First-principles data

At the SCAN level, Pd2CuGa (space group P4/mmm) (+1.6% biaxial strain in the (001) plane, other dimensions held) shows an average DOS within approximately ±0.2 eV of the Fermi level of 0.190 states/eV per atom and an average electron speed at the Fermi level of 6.260 10⁵ m/s.
According to PBEsol, Lu2Si2Se7 (space group C2/m, #12) has a volume per atom of 26.8 A^3/atom.
At the r2SCAN level, Ag2HgSnSe4 (space group Pmn2_1, #31) shows a volume per atom of 28.2 A^3/atom. In the lab, Ag2HgSnSe4 (Pmn21) shows a volume of 27.13 Å³/atom (diffraction).
According to PBEsol, ScPb2TaO6 (space group I4/m) (at 6 GPa) has a volume per atom of 12.8 A^3/atom.
According to MACE-MPA-0+D3(BJ) (machine-learned potential), CuSnO2 (space group C2/m, #12) (-3% biaxial strain in the (010) plane) has an elastic strain energy of 8.325 meV per atom and an avg. in-plane stress (+ = tension) of -2.693 GPa.
At the r2SCAN level, Mo3CrAl2C2 (space group P3m1, #156) shows a ρ_calc of 6.841 g/cm³, a mean nearest-neighbor separation of 2.231 angstrom, a lattice parameter a of 2.969 angstrom, a unit-cell parameter c of 13.28 angstrom and a mean distance d_avg of the 3 nearest atoms from the Mo site of 2.112 angstrom.
At the PBEsol level, La3CuSiS7 (space group P6_3, #173) shows a harmonic mean of the directional hole effective masses of 1.160 mₑ.
According to PBEsol, Cr2HfZr2S8 (space group C2/m, #12) has a magnetic moment of 0.45 μB/atom.
At the GW (G0W0 from PBE) level, wurtzite magnesium selenide (space group P6_3mc, #186) (-2.25% uniaxial strain along [1-100], other dimensions held) shows a theoretical minimum direct band gap of 4.286 eV. In experiments on unstrained MgSe (zinc blende, F-43m), the band gap is 4.05 eV (300 K).
According to PET-OMAD-S (machine-learned potential), copper indium telluride (CuInTe2) (space group Pmn2_1, #31) (-1.5% biaxial strain in the (001) plane) has an elastic strain energy of 2.186 meV per atom and an avg. in-plane stress (+ = tension) of -0.778 GPa.
At the SCAN level, Cd2PbSe2Te (space group P3m1) shows a m_e* of 0.19 mₑ.
At the PBEsol level, Ca2CrNbO6 (space group C2/m) shows a formation energy of -2.81 eV per atom.